How well do first-principles methods describe L21 Ni2TaAl?

Debye temperature. Calculations give 343.4 K with GGA-PBEsol, 373.9 K with HSE06, 356.1 K with r²SCAN, 237.9 K with EAM (force field) and 325.1 K with PET-OMat-S (machine-learned potential). Measurements give 299 K (calorimetric, low-temperature specific heat).

Lattice constant a. Calculations give 5.92 Å with GGA-PBEsol, 5.986 Å with GGA-PBE, 5.977 Å with optB88-vdW, 5.935 Å with r²SCAN, 5.92 Å with r2SCAN+rVV10, 5.921 Å with r2SCANh, 5.933 Å with HSE06, 5.903 Å with r2SCAN0, 5.898 Å with revPBE+D3, 5.924 Å with PBE+D3, 5.954 Å with rev-vdW-DF2, 5.866 Å with LDA, 5.933 Å with PBE0 and 5.918 Å with MS2. Measurements give 5.949 Å (Cu2MnAl type) and 5.96 Å.

Band gap. Calculations give 0.00 eV with r2SCAN+rVV10, 0.00 eV with GGA-PBE, 0.00 eV with LDA, 0.00 eV with r²SCAN, 0.00 eV with AM05, 0.00 eV with GGA-PBEsol, 0.00 eV with HSE06, 0.00 eV with optB88-vdW, 0.00 eV with LAK, 0.00 eV with HSEsol+SOC, 0.00 eV with HISS, 0.00 eV with BEEF-vdW, 0.00 eV with vdW-DF3-opt1 and 0.00 eV with SCAN. In the lab it is 0 eV (Heusler, a metal, no gap).